Calculated properties

Q: What does PET-OMat-S (machine-learned potential) give for Ta2Nb5C7 (C2/m) (C2/m order with 33% unlike pairs)?
A: The volume is 11.4 Å³ per atom.

Task: estimate the r2SCAN result for TaNbMo2P4 (Pmm2).
Answer: volume 15.1 Å³ per atom

Q: What does PBE+D3(BJ) give for AgInCl4 (C2/m) (-1.5% biaxial strain in the (100) plane)?
A: The volume is 24.6 Å³ per atom.

Task: estimate the PBE+U result for europium thiosilicate (Eu2SiS4) (P21/m).
Answer: volume 24.6 Å³ per atom
As measured, it has a volume of 23.93 Å³/atom (100 K, diffraction).